monoclinic GaB4P5 [No. 8], +2.4% (001) biaxial strain by HSE06@PBE => calculated bandgap 1.2 eV
Hf2Pt2S7Se [Cm], on the lattice of Hf2Sn2S7Se by r²SCAN => calculated bandgap 0.9 eV
TiSi [Cmmm], +1% biaxial strain in the (010) plane by r²SCAN => calculated bandgap 0.0 eV [measured: unstrained TiSi (Pnma): band gap 0 eV (metallic, no gap)]
trigonal In3Ga4AlSe8 [No. 156] by HSE06@PBE => calculated bandgap 1.3 eV
tetragonal SnBi2Te4 [No. 119] by HSE => calculated bandgap 0.0 eV
trigonal GeBi4Te7 [No. 164], under biaxial strain of +3% in the (0001) plane, other dimensions fixed by rev-vdW-DF2 => calculated bandgap 0.4 eV [measured: unstrained GeBi4Te7 (P-3m1): band gap 0.22 eV (0 K)]
YAlO3 [P3m1] by GW (G0W0 from LDA) => calculated bandgap 4.6 eV
orthorhombic GeSi2 [No. 44], at a pressure of 1 GPa by r2SCANh => calculated bandgap 1.2 eV
trigonal Te [P3221], -1.5% biaxial strain in the (0001) plane by PBE+D3(BJ) => calculated bandgap 0.0 eV [measured: unstrained Te (P3121): band gap 0.33 eV]
WTi3Si3Ge [Pm], +1.2% biaxial strain in the (001) plane by r2SCAN+rVV10 => calculated bandgap 0.0 eV
InAlPSb [Pmm2] by GGA-PBE => calculated bandgap 0.3 eV
trigonal SnSSe [No. 164] by PBE0@PBE => calculated bandgap 2.1 eV [measured: SnSSe (alloy, P-3m1): band gap 1.59 eV (nanostructure, diffuse reflectance)]
rhombohedral Ga4Br7 [No. 166], +1.5% (0001) biaxial strain by r²SCAN => calculated bandgap 2.3 eV
Pt5SnSi [P4/mmm] by LDA => calculated bandgap 0.0 eV
tetragonal Mo5RuAl2 [No. 115] by SCAN => calculated bandgap 0.0 eV
Na2Te [Fm-3m], +0.8% uniaxial strain along [111] by GW (G0W0 from PBE) => calculated bandgap 3.3 eV